First-principles data

Zn5Se4Te in I-4m2, Sb substituting for Zn (site 1 of 3), 20% Sb by HSEsol (remark: doubtful: the step to a band edge, which was taken from another method's bands, may not hold here) => computed energy separation between the highest filled and lowest empty states 0.000 eV
cubic Al₃BAs₄ in P4̄3m by PBEsol => mass density 3.981 g/cc, avg. NN distance r_NN 2.262 angstrom, lattice parameter along the a axis 5.466 angstrom, mean B–neighbor distance (4 nearest neighbors) 2.150 angstrom, mean Al–neighbor distance (4 nearest neighbors) 2.447 angstrom
trigonal HfMoCN in P3, neutral Mo-on-Hf antisite (Mo_Hf) (3-fold site), 36-atom simulation cell by PBEsol => average DOS within approximately ±0.4 eV of the Fermi level 0.285 states/eV per atom
orthorhombic ordered In₀.₅Al₀.₅As in Ima2, neutral Al vacancy (V_Al) (site 2 of 2), 32-atom simulation cell by PBE (remark: doubtful: the moment doesn't fit the electron count, so bands are partly filled on this k-mesh) => net spin magnetization integrated over the cell 0.535 μ_B, maximum local spin moment 0.045 μ_B
hexagonal ScCd₃ in P6₃/mmc, W-on-Sc substitution (W_Sc), 1 of 6 replaced by PBEsol => average DOS within approximately ±0.4 eV of the Fermi level 0.542 states/eV per atom
monoclinic GeSi₂N₄ in Pm, In-on-Si substitution (In_Si) (site 1 of 4), 1 of 8 replaced by PBE (remark: doubtful: the moment doesn't fit the electron count, so bands are partly filled on this k-mesh) => net spin magnetization integrated over the cell 0.875 μ_B, maximum local spin moment 0.183 μ_B
trigonal Tl₂As₂SnS₆ in P3̄ by HSE06@PBE => computed largest E_g near the Fermi energy 1.647 eV, computed energy separation between the highest filled and lowest empty states 1.647 eV [lab value: band gap = 1.68 eV (powder, diffuse reflectance)]
orthorhombic Rb₂FCl in Pma2 by PBEsol (remark: doubtful: it includes the strain energy of another functional's geometry) => ΔH_f -2.24 eV/atom
orthorhombic ordered RuP₀.₅Sb₀.₅ in Pmn2₁, (010) surface plane, 12.9 Å thick layer by PBE => average DOS within approximately ±0.2 eV of the Fermi level 0.736 states/eV per atom
3R-LaCuO₂, (112̄0) surface plane, 7.6 Å thick layer by PBE => electron affinity χ 1.53 eV
Na3Bi in Fm-3m, (110) surface, 16.1 Å film by r²SCAN => specific surface energy 0.38 J/m^2
hexagonal Cs₂TiPCl in P6̄m2 by HSE06 => computed bandgap 0.00 eV
trigonal MgSn₂Br₆ in P3̄1m, (101̄0) surface plane, 6.2 Å thick layer by PBEsol => ionisation energy 6.05 eV
trigonal Mo₂SSe₂Te in P3m1, neutral Te-on-S antisite (Te_S), (0001) biaxial strain ε = +1.6%, 24-atom cell, relative to the pure elements by MACE-MPA-0+D3(BJ) (machine-learned potential) => formation energy E_f 0.88 eV
beta-PbO in Pbcm, sheet, 2 layers by MACE-MPA-0+D3(BJ) (machine-learned potential) => cleavage energy 0.47 J/m^2
tetragonal TaWCo₆ in P4/mmm, Fe-on-W substitution (Fe_W), 1 of 4 replaced by r²SCAN => substitution energy -0.58 eV
tetragonal bismuth oxyselenide in I4/mmm, (100) surface plane, 7.7 Å thick layer by PBEsol => ionisation energy 4.90 eV [lab value: Bi2O2Se (I4/mmm): ionisation energy = 5.1 eV (n-type, valence band level)]
Hf3CN2 in I4/mmm, (110) surface, 11.4 Å film by r²SCAN => WF 2.43 eV
monoclinic AlInPAs in Cm by PBEsol => lattice parameter along the a axis 7.079 angstrom, unit-cell parameter b 4.087 angstrom, cell parameter along the c axis 7.058 angstrom, mass density 4.274 g/cc, avg. NN distance r_NN 2.430 angstrom, mean In–neighbor distance (4 nearest neighbors) 2.550 angstrom
TiAl3-type NbGa₃, Mo-on-Nb substitution (Mo_Nb), 20% Mo doping by PBE => average DOS within approximately ±0.4 eV of the Fermi level 0.269 states/eV per atom
cubic FeW₃ in Fm3̄m, (110) surface plane, 6.5 Å thick layer by PBEsol => WF 4.88 eV
rhombohedral BiRuAl₂O₆ in R3, Mn-on-Al substitution (Mn_Al) (site 2 of 2), 12.5% Mn doping by PBEsol (remark: doubtful) => average DOS within approximately ±0.4 eV of the Fermi level 0.344 states/eV per atom, spin polarization P close to the Fermi level -51.38 %
CoPtSi2 in P21, (001) surface, 4.7 Å film by PBEsol => specific surface energy 1.03 J/m^2
monoclinic In₃AlGa₂S₂Se₄ in Cm by PBE+D3(BJ) => m_h* (harmonic average over directions) 0.252 m₀, mixing enthalpy with respect to Cm In₃Ga₃S₂Se₄ and Cm In₃Al₃S₂Se₄ 3.968 meV/atom
monoclinic ordered WS₁.₅Se₀.₅ in Pm, freestanding sheet, 2-layer stack by vdW-DF-C09 => computed bandgap 1.25 eV
hexagonal BiPd in P6₃/mmc, (101̄0) surface plane, 14.7 Å thick layer by PBEsol => WF 4.23 eV
monoclinic BiSb₃Se₄Te₂ in Pm by SevenNet-l3i5+D3(BJ) (machine-learned potential) => lowest optical-branch frequency at the BZ center (negative for an imaginary mode) 36.82 cm^-1
rhombohedral ordered Ge₀.₉Si₀.₁ in R3m, P-on-Ge substitution (P_Ge) (site 8 of 9), 3.7% P doping by LDA => lattice parameter along the a axis 3.981 angstrom, cell parameter along the c axis 47.93 angstrom, ⟨d_NN⟩ (dopant site, 4-fold coordination) 2.382 angstrom, relative change in mean atomic volume -0.030 %
orthorhombic AlBSbP in I2₁2₁2₁ by PBEsol => ΔH_f 0.06 eV/atom
orthorhombic plumbous bromide in Cmce by rev-vdW-DF2 => V/N 36.2 Å³ per atom [lab value: PbBr2 (Pnma): volume = 30.34 Å³/atom (diffraction)]
diamond (carbon), (110) surface plane, H-capped slab of thickness 5.0 Å by PBEsol => film thickness t between the outermost non-hydrogen atom centers 3.724 angstrom, shortest distance between non-H atoms 1.519 angstrom
rhombohedral hafnium chloronitride in R3̄m, with +1.6% equibiaxial strain parallel to (0001) in the ordered crystal's frame by PBE => computed largest E_g near the Fermi energy 2.223 eV, computed energy separation between the highest filled and lowest empty states 2.223 eV [lab value: unstrained HfNCl (β, R-3m): band gap = 3.5 eV (indirect, approximate)]